Calculated properties

rock-salt calcia by r2SCAN → electronic permittivity behind the polarons 3.52, static permittivity behind the polarons 14.0, mean energy of the longitudinal polar phonons 70 meV
ordered LiBaMgAlGe0.5Si0.5N4 (space group C2) by an estimate of Ce³⁺'s light (PBEsol ΔSCF and a learned potential's force constants) → estimated Stokes shift of Ce³⁺ 0.15 eV, estimated width of each of Ce³⁺'s two emission bands at 300 K 160 meV
La3Si6N11 (space group P4bm), site: La1 by r2SCAN+U ΔSCF → Stokes shift of Ce³⁺ 0.34 eV
AgAc2LiO4 (space group P-1) by r2SCAN → volume 15 Å³/atom
Sn3Sb4 (space group R-3m) by r2SCAN+rVV10 → net magnetic moment 0.0 μB/atom
ordered Rb1.5K0.5PdTeO5 (space group Pmmn) by r2SCAN → formation energy -1.3 eV/atom
KCuHfTe2S (space group Cmcm), neutral Cu vacancy by r2SCAN+rVV10 → change of the net moment by a vacancy 0.00 μB
Hf4C3 (space group Pm-3m) by r2SCAN → computed band gap 0.0 eV
Al4GaTi2Ge (space group C2/m), (1 1 2) facet by r2SCAN → work function 4.2 eV
Sc3CsTe5 (space group P21/m) by r2SCAN+rVV10 → energy of the cheapest swap of two unlike atoms 3.36 eV
ScBO (space group R-3m) by r2SCAN → volume 11 Å³/atom
Ca3TeO6 (space group Ia-3), no spin by r2SCAN+rVV10 → volume 14 Å³/atom